| compound | symmetry | case | method | remark | result | lab value |
|---|---|---|---|---|---|---|
| ordered HfSnS<sub>1.5</sub>Se<sub>2.5</sub> | P3m1 | - | HSE06+D3(BJ) | - | calculated largest E<sub>g</sub> near the Fermi energy 1.124 eV; calculated energy of the lowest unoccupied state relative to the highest occupied state 1.124 eV | - |
| Cu<sub>3</sub>NbS<sub>2</sub>Te<sub>2</sub> | Cmm2 | bismuth replacing tellurium (BiTe), site fraction 1/8 | DFT (LDA) | - | calculated largest E<sub>g</sub> near the Fermi energy 0.815 eV; calculated energy of the lowest unoccupied state relative to the highest occupied state 0.000 eV | - |
| Y2Sc4InN7 | R-3m | neutral Sc vacancy (site 2 of 2), 42-atom cell | DFT (PBEsol) | - | calculated largest E<sub>g</sub> near the Fermi energy 0.889 eV; calculated energy of the lowest unoccupied state relative to the highest occupied state 0.000 eV | - |
| BiCsF<sub>6</sub>Hg | P312 | neutral interstitial fluorine (F<sub>i</sub>), 27-atom host supercell | hybrid DFT (HSE06) | - | calculated largest E<sub>g</sub> near the Fermi energy 3.159 eV; calculated energy of the lowest unoccupied state relative to the highest occupied state 1.395 eV; cell spin magnetic moment 1 μB; largest atomic spin magnetic moment 0.194 μB | - |
| MgPSe3 | - | sheet | hybrid DFT (HSE06) | - | calculated largest E<sub>g</sub> near the Fermi energy 3.060 eV; calculated energy of the lowest unoccupied state relative to the highest occupied state 3.060 eV | - |
| Sc3InGaN5 | R3m | - | hybrid DFT (HSE06) | - | calculated largest E<sub>g</sub> near the Fermi energy 1.727 eV; calculated energy of the lowest unoccupied state relative to the highest occupied state 1.727 eV | - |
| Sr2SeBr2 | - | Cl substituting for Br in a sheet, 1 in 14 | DFT (r2SCAN) | - | calculated largest E<sub>g</sub> near the Fermi energy 3.979 eV; calculated energy of the lowest unoccupied state relative to the highest occupied state 3.979 eV | - |
| Al<sub>3</sub>N<sub>7</sub>Sc<sub>4</sub> | Cm | sulfur replacing nitrogen (SN) (site 4 of 7), site fraction 1/21 | DFT (r2SCAN) | - | calculated largest E<sub>g</sub> near the Fermi energy 0.988 eV; calculated energy of the lowest unoccupied state relative to the highest occupied state 0.000 eV | - |
| BiNa<sub>2</sub>SbTe<sub>4</sub> | P2/m | neutral tellurium monovacancy (VTe) (next to 2 Bi, 3 Na and 1 Sb), 32-atom host supercell | DD-RSH-CAM | - | calculated largest E<sub>g</sub> near the Fermi energy 1.005 eV; calculated energy of the lowest unoccupied state relative to the highest occupied state 1.005 eV | - |
| Ba<sub>2</sub>IP<sub>7</sub> | P2<sub>1</sub>/m | neutral phosphorus monovacancy (VP) (site 5 of 5), 40-atom host supercell | evGW0@r2SCAN | - | calculated largest E<sub>g</sub> near the Fermi energy 1.442 eV; calculated energy of the lowest unoccupied state relative to the highest occupied state 1.442 eV | - |
| Cs<sub>2</sub>Te<sub>3</sub> | Immm | - | r2SCAN+rVV10 | - | calculated largest E<sub>g</sub> near the Fermi energy 0.852 eV; calculated energy of the lowest unoccupied state relative to the highest occupied state 0.852 eV | - |
| O<sub>11</sub>SrTa<sub>2</sub>V<sub>2</sub> | Cm | - | HISS | - | calculated largest E<sub>g</sub> near the Fermi energy 5.060 eV; calculated energy of the lowest unoccupied state relative to the highest occupied state 5.060 eV | - |
| Al<sub>6</sub>N<sub>5</sub>P | P31m | neutral nitrogen monovacancy (VN) (site 2 of 2), 36-atom host supercell | hybrid DFT (HSE06) | - | calculated largest E<sub>g</sub> near the Fermi energy 1.999 eV; calculated energy of the lowest unoccupied state relative to the highest occupied state 0.763 eV; cell spin magnetic moment 1 μB; largest atomic spin magnetic moment 0.080 μB | - |
| ordered Hf<sub>0.75</sub>Ti<sub>0.25</sub>Se<sub>2</sub> | - | neutral hafnium monovacancy (VHf) (site 2 of 2) in a sheet, 36-atom host supercell | HISS | - | calculated largest E<sub>g</sub> near the Fermi energy 1.071 eV; calculated energy of the lowest unoccupied state relative to the highest occupied state 0.000 eV | - |
| CdHg<sub>4</sub>Mg<sub>2</sub>Te<sub>7</sub> | Cm | - | hybrid DFT (HSE06) | - | calculated largest E<sub>g</sub> near the Fermi energy 0.590 eV; calculated energy of the lowest unoccupied state relative to the highest occupied state 0.590 eV | - |
| GeO<sub>2</sub> (germanium oxide) | I4/m | vanadium replacing germanium, 8.33% V substitution | hybrid DFT (HSE06) | doubtful | calculated largest E<sub>g</sub> near the Fermi energy 3.216 eV | undoped GeO2 (rutile, P42/mnm): band gap 4.68 eV (10 K, optical absorption) |
| HfSiC2 | P-4m2 | neutral Li interstitial, 32-atom cell | hybrid DFT (HSE06) | - | calculated largest E<sub>g</sub> near the Fermi energy 0.538 eV; calculated energy of the lowest unoccupied state relative to the highest occupied state 0.000 eV | - |
| orthorhombic beryllium silicon nitride | - | platinum replacing silicon (PtSi), site fraction 1/8 | DFT (PBEsol) | doubtful: the cell isn't fully relaxed | calculated largest E<sub>g</sub> near the Fermi energy 2.809 eV; calculated energy of the lowest unoccupied state relative to the highest occupied state 0.348 eV | - |
| ordered BeZn<sub>2</sub>S<sub>0.5</sub>Se<sub>2.5</sub> | P3m1 | neutral sulfur-on-selenium antisite defect (SSe) (site 4 of 5), 48-atom host supercell | RS-DDH | - | calculated largest E<sub>g</sub> near the Fermi energy 2.983 eV; calculated energy of the lowest unoccupied state relative to the highest occupied state 2.983 eV | - |
| Mg3Cd3S2Se4 | Cm | Br substituting for Se (site 2 of 4), 1 in 12 | r2SCAN+D3(BJ) | - | calculated largest E<sub>g</sub> near the Fermi energy 2.195 eV; calculated energy of the lowest unoccupied state relative to the highest occupied state 0.000 eV | - |
| NiRuSi<sub>2</sub>Ta<sub>2</sub> | R3m | neutral tantalum monovacancy (VTa) (next to 1 Ni and 3 Ru), 24-atom host supercell | DFT (r2SCAN) | - | calculated largest E<sub>g</sub> near the Fermi energy 0.410 eV; calculated energy of the lowest unoccupied state relative to the highest occupied state 0.000 eV | - |
| Ba<sub>2</sub>O<sub>3</sub>Zn | C2/c | phosphorus replacing oxygen (PO) (site 3 of 4), site fraction 1/12 | r2SCAN0 | doubtful | calculated largest E<sub>g</sub> near the Fermi energy 2.191 eV | - |
| α-vanadia | Pmmn | iridium replacing vanadium (Ir<sub>V</sub>), site fraction 1/8 | DD-r2SCANH | - | calculated largest E<sub>g</sub> near the Fermi energy 2.613 eV; calculated energy of the lowest unoccupied state relative to the highest occupied state 2.613 eV; cell spin magnetic moment 2 μB; largest atomic spin magnetic moment 0.854 μB | undoped V2O5 (layered bulk V2O5, Pmmn): optical gap 2.35 eV (optical measurement from earlier literature) |
| Mg2SiO4 | Cmc21 | Co substituting for Si, 1 in 10 | HISS | - | calculated largest E<sub>g</sub> near the Fermi energy 3.610 eV; calculated energy of the lowest unoccupied state relative to the highest occupied state 3.610 eV; cell spin magnetic moment 1 μB; largest atomic spin magnetic moment 1.002 μB | undoped Mg2SiO4 (forsterite, Pnma): band gap 7.8 eV |
| NbO<sub>5</sub>V | C2/m | - | r2SCAN+D3(BJ) | - | calculated largest E<sub>g</sub> near the Fermi energy 2.669 eV; calculated energy of the lowest unoccupied state relative to the highest occupied state 2.669 eV | - |
| ordered Ga<sub>0.5</sub>Al<sub>0.5</sub>Sb | P-4m2 | - | hybrid DFT (HSE06) | - | calculated largest E<sub>g</sub> near the Fermi energy 1.268 eV; calculated energy of the lowest unoccupied state relative to the highest occupied state 1.268 eV | - |
| stannite-type CdCu<sub>2</sub>SiTe<sub>4</sub> | - | - | r2SCAN0 | - | calculated largest E<sub>g</sub> near the Fermi energy 2.213 eV; calculated energy of the lowest unoccupied state relative to the highest occupied state 2.213 eV | - |
| ordered In<sub>0.125</sub>Ga<sub>0.5</sub>Al<sub>0.375</sub>As | Pm | cadmium replacing gallium (CdGa) (site 4 of 4), site fraction 1/16 | hybrid DFT (HSE06) | - | calculated largest E<sub>g</sub> near the Fermi energy 1.487 eV; calculated energy of the lowest unoccupied state relative to the highest occupied state 0.000 eV | - |
| Na<sub>4</sub>TiO<sub>4</sub> (sodium orthotitanate) | P-1 | neutral sodium monovacancy (VNa) (site 2 of 4), 36-atom host supercell | hybrid DFT (HSE06) | - | calculated largest E<sub>g</sub> near the Fermi energy 4.077 eV; calculated energy of the lowest unoccupied state relative to the highest occupied state 0.388 eV; cell spin magnetic moment 1 μB; largest atomic spin magnetic moment 0.527 μB | - |
| Al<sub>2</sub>InN<sub>3</sub> | Imm2 | neutral nitrogen monovacancy (VN) (next to 2 Al), 54-atom host supercell | hybrid DFT (HSE06) | - | calculated largest E<sub>g</sub> near the Fermi energy 1.814 eV; calculated energy of the lowest unoccupied state relative to the highest occupied state 0.566 eV; cell spin magnetic moment 1 μB; largest atomic spin magnetic moment 0.043 μB | - |
| Sr2SnO4 | P42/ncm | Mo substituting for Sn, 1 in 4 | SCAN0 | doubtful | calculated largest E<sub>g</sub> near the Fermi energy 3.055 eV | undoped Sr2SnO4 (Cmce): optical gap 4.6 eV (roughly, at an unstated temperature, by optical absorption) |
| Y3Sc5N8 | P2/m | neutral N vacancy (site 4 of 4), 32-atom cell | hybrid DFT (HSE06) | - | calculated largest E<sub>g</sub> near the Fermi energy 0.702 eV; calculated energy of the lowest unoccupied state relative to the highest occupied state 0.000 eV | - |